Computed values

According to HSE06, TlAlPo2 [I4/mcm] (+1.5% biaxial strain in the (001) plane) has a calculated E$_{gap}$ of 0.70 eV.
According to GGA-PBEsol, trigonal Pb$_{2}$Hg$_{3}$SnS$_{6}$ [P3m1] (in the unit cell of Pb$_{2}$Cd$_{3}$SnS$_{6}$) has a mean nearest-neighbour distance of 2.783 Å and a mean bond length between the Hg site and its 6 nearest neighbours of 2.760 Å.
According to rev-vdW-DF2, rhombohedral ZrS$_{2}$ [R-3m] has a ΔE$_{f}$ of -1.70 eV atom⁻¹. Measurements on ZrS2 (P-3m1) find a formation enthalpy of -135.3 kcal/mol (298 K).
At the r²SCANh level, tetragonal Mg$_{2}$GeO$_{4}$ [I4/mmm] (at p = 16 GPa) shows a calculated E$_{gap}$ of 5.04 eV. As measured, Mg2GeO4 (spinel, Fd-3m) has an optical gap of 5.1 eV (film, spectroscopic ellipsometry).
At the LDA level, tetragonal Ti$_{3}$Mo$_{2}$Cu [P4/mmm] shows a volume per atom of 14.5 Å3/atom.
At the LDA level, tetragonal Ba$_{2}$FeTaO$_{6}$ [P4/mmm] (+0.8% (001) biaxial strain) (remark: not the ground state) shows a total magnetic moment per atom of 0.40 μB/atom.
According to GGA-PBEsol, Li4CrFe3O8 [P2/m] (-0.8% biaxial strain in the (001) plane) has a N(E) within ~0.4 eV of E$_{F}$ of 0.515 states/eV per atom, a DOS spin polarization near E$_{F}$ of -59.19 % and a maximum atom-resolved spin moment of 2.560 Bohr magnetons.
At the r²SCAN level, rhombohedral CdS [R3m] (+3% axial strain in the [1-100] direction) shows a volume per atom of 25.7 Å3/atom. When unstrained CdS (F-43m) is measured, the volume is 24.81 Å³/atom (diffraction).
According to LDA+SOC, hexagonal Ta$_{3}$RhFe$_{2}$Al$_{3}$ [P-62m] (in the unit cell of Hf$_{3}$RhFe$_{2}$Al$_{3}$) has a total magnetic moment per atom of 0.03 μB/atom.
At the HSE06 level, tetragonal ScB$_{4}$As$_{5}$ [I-4] shows a calculated minimum direct band gap of 2.361 eV and a directionally averaged hole effective mass (harmonic mean) of 0.500 m0.
According to r²SCAN, TaTi5C4 [P3m1] has a theoretical density of 6.250 g cm⁻³, a mean nearest-neighbour distance of 2.107 Å, an a of 3.083 Å, a cell parameter along the c axis of 15.12 Å and a mean bond length between the Ta site and its 3 nearest neighbours of 2.132 Å.
According to r²SCAN-L, monoclinic Ti$_{2}$Mo$_{5}$ [C2/m] has a N(E) within ~0.2 eV of E$_{F}$ of 0.767 states/eV per atom.
According to HSE06, tetragonal BeCdSnO$_{4}$ [I-4] has a theoretical density of 5.345 g cm⁻³, a mean nearest-neighbour distance of 1.759 Å, an a of 5.019 Å, a cell parameter along the c axis of 7.503 Å and a mean bond length between the Sn site and its 4 nearest neighbours of 1.953 Å.
At the HSE06+D3 level, hexagonal W$_{2}$MoSe$_{6}$ [P-6m2] (at p = 0.5 GPa) shows a volume per atom of 20.5 Å3/atom.
According to HSE06, AgAlSe2 [Ama2] (on the lattice of AgGaSe2) has a calculated minimum direct band gap of 0.535 eV. As measured, unstrained AgAlSe2 (I-42d) has a band gap of 2.55 eV.
According to EV93, rhombohedral HgIn$_{4}$P$_{4}$S [R3m] has a CBM effective mass of 0.09 m0.